{"compound": "Al1 Sc1", "space_group": "R-3m", "system": "point defect Zn(Al), +4.5% biaxial strain in the (111) plane, 1/16 doping", "method": "PBEsol", "unit-cell edge length a [Å]": 4.943, "c lattice constant [Å]": 5.753, "mean dopant–neighbour distance over the 8 closest atoms [Å]": 2.946, "atomic volume change ΔΩ/Ω0 [%]": -0.145}
{"compound": "C1 N1 Nb2", "space_group": "Imm2", "method": "PBEsol", "unit-cell edge length a [Å]": 3.023, "unit cell dimension b [Å]": 10.81, "c lattice constant [Å]": 5.223, "density [g/cc]": 8.241, "nearest-neighbor distance averaged over all atoms [Å]": 2.192, "closest atom–atom distance [Å]": 2.186}
{"compound": "cubic CaSnO3", "method": "PBEsol", "unit-cell edge length a [Å]": 4.023, "density [g/cc]": 5.272, "nearest-neighbor distance averaged over all atoms [Å]": 2.178, "average bond length from Ca to its 12 closest atoms [Å]": 2.845, "experimental value": "a = 3.8 Å (diffraction); CaSnO3 (perovskite type, Pnma): density = 5.572 g/cm³ (X-ray cell volume)"}
{"compound": "Ge1 N2 Zn1", "space_group": "P3m1", "method": "PBEsol", "unit-cell edge length a [Å]": 3.172, "c lattice constant [Å]": 5.289}
{"compound": "Ga6N5P", "space_group": "P3m1", "system": "C substituting for N (site 2 of 5), 1 in 15", "method": "r2SCAN", "unit-cell edge length a [Å]": 3.272, "c lattice constant [Å]": 16.40, "mean dopant–neighbour distance over the 4 closest atoms [Å]": 1.953, "atomic volume change ΔΩ/Ω0 [%]": -0.073}
{"compound": "Al1 In1 S3", "space_group": "Cm", "method": "PBE+D3(BJ)", "unit-cell edge length a [Å]": 6.305, "unit cell dimension b [Å]": 3.666, "c lattice constant [Å]": 8.919, "density [g/cc]": 3.834, "nearest-neighbor distance averaged over all atoms [Å]": 2.396, "lattice parameter β (conventional cell) [degrees]": 90.30}
{"compound": "Ag3 Sn2 Zn3", "space_group": "Pmm2", "system": "point defect Cd(Sn) (site 2 of 2), substituted fraction x = 1/8", "method": "r2SCAN", "unit-cell edge length a [Å]": 4.453, "unit cell dimension b [Å]": 5.984, "c lattice constant [Å]": 5.573, "mean dopant–neighbour distance over the 12 closest atoms [Å]": 2.978, "atomic volume change ΔΩ/Ω0 [%]": -0.509}
{"compound": "Ge1 Si7", "space_group": "C2/m", "method": "PBE", "unit-cell edge length a [Å]": 15.58, "unit cell dimension b [Å]": 7.791, "c lattice constant [Å]": 5.507}
{"compound": "Mg2 S1 Se1", "space_group": "C2/m", "system": "point defect Br(S), biaxial ε∥ = -2.4% in (11-20) ({110} in cubic indices), 1/9 substitution", "method": "PBEsol", "unit-cell edge length a [Å]": 6.354, "unit cell dimension b [Å]": 3.871, "c lattice constant [Å]": 6.357, "mean dopant–neighbour distance over the 6 closest atoms [Å]": 2.788, "atomic volume change ΔΩ/Ω0 [%]": 1.543}
{"compound": "Pb2 Se1 Te1", "space_group": "P4/mmm", "method": "LDA", "unit-cell edge length a [Å]": 4.391, "c lattice constant [Å]": 6.199, "density [g/cc]": 8.628, "nearest-neighbor distance averaged over all atoms [Å]": 3.099, "average bond length from Pb to its 6 closest atoms [Å]": 3.103}
{"compound": "O8 Si3 Zr1", "space_group": "C2", "system": "point defect N(O) (site 2 of 4), substituted fraction x = 1/16", "method": "PBEsol", "remark": "doubtful", "unit-cell edge length a [Å]": 7.568}
{"compound": "BiSb3STe5", "space_group": "Cm", "method": "PBE+D3(BJ)", "unit-cell edge length a [Å]": 15.04, "unit cell dimension b [Å]": 4.187, "c lattice constant [Å]": 9.740, "density [g/cc]": 6.766, "nearest-neighbor distance averaged over all atoms [Å]": 2.828, "lattice parameter β (conventional cell) [degrees]": 95.06}